{"formula": "monoclinic YMn2O4", "sg": "C2/c", "case": "-1% (001) biaxial strain", "xc": "DFT (PBE)", "remark": "not the ground state; doubtful", "hole eff. mass (directional harmonic avg.) [m0]": 2.062}
{"formula": "hexagonal HgMgS2", "sg": "P63mc", "xc": "DFT (PBEsol)", "hole eff. mass (directional harmonic avg.) [m0]": 0.286, "shear modulus (VRH average) [GPa]": 16.22, "Hill-averaged Young's modulus [GPa]": 44.55, "elastic stiffness c11 [GPa]": 83.02, "elastic stiffness c12 [GPa]": 52.09}
{"formula": "hexagonal W3ZrS8", "sg": "P-6m2", "xc": "PBE+D3(BJ)", "average DOS within approximately ±0.4 eV of the Fermi level [states/eV per atom]": 0.125}
{"formula": "CaMn4O8", "sg": "R-3m", "xc": "DFT (PBEsol)", "volume [Å3/atom]": 11.6}
{"formula": "rhombohedral MgRe4O8", "sg": "R-3m", "xc": "SevenNet-l3i5 (machine-learned potential)", "remark": "doubtful: it relaxed to a cell whose proportions differ from the given one's by over 8%", "shear modulus (VRH average) [GPa]": 64.59, "Hill-averaged Young's modulus [GPa]": 170.8, "elastic stiffness c11 [GPa]": 324.2, "elastic stiffness c12 [GPa]": 216.3, "elastic stiffness c13 [GPa]": 63.13, "elastic stiffness c33 [GPa]": 210.8}
{"formula": "orthorhombic BiSeBr (bismuth selenobromide)", "sg": "Pnma", "lab value": "band gap = 1.5 eV (experimental value quoted from Springer Materials)", "xc": "MS2", "calculated electronic band gap [eV]": 1.68}
{"formula": "rhombohedral Na2Mg2CO", "sg": "R3m", "xc": "DFT (PBE)", "volume [Å3/atom]": 16.0}
{"formula": "trigonal GaAlNP", "sg": "P3m1", "case": "+3% strain along [0001], no Poisson relaxation", "xc": "DFT-LDA", "frequency of the lowest Γ-point optical mode (negative values denote imaginary frequencies) [cm-1]": 124.9}
{"formula": "orthorhombic WMo3Te8", "sg": "Imm2", "case": "-1.2% (001) biaxial strain", "xc": "rev-vdW-DF2", "volume [Å3/atom]": 24.9}
{"formula": "HfZrV2Si2Ge2", "sg": "Pmm2", "case": "-2.25% uniaxial strain along [001]", "xc": "DFT (PBE)", "calculated electronic band gap [eV]": 0.00}
{"formula": "SnTiS2Se2", "case": "sheet", "xc": "DFT (PBEsol)", "E_f [eV/atom]": -0.74}
{"formula": "gamma-yttrium pyrosilicate", "xc": "DFT-LDA", "remark": "doubtful: it includes the strain energy of another functional's geometry", "E_f [eV/atom]": -3.63}
{"formula": "hexagonal ZrSiC2", "sg": "P63mc", "xc": "DFT (PBE)", "E_f [eV/atom]": -0.01}
{"formula": "orthorhombic Ta3NbO10", "sg": "Pmm2", "case": "under uniaxial strain of +3% in the [001] direction", "xc": "DFT (PBE)", "calculated minimum vertical band gap [eV]": 2.573}
{"formula": "monoclinic W3MoS4Se4", "sg": "Cm", "case": "-1.6% (100) biaxial strain", "xc": "GFN1-xTB (tight binding)", "remark": "doubtful", "hole eff. mass (directional harmonic avg.) [m0]": 0.955}
{"formula": "cubic hafnia", "xc": "DFT (PBE)", "electron effective mass m* [m0]": 0.82}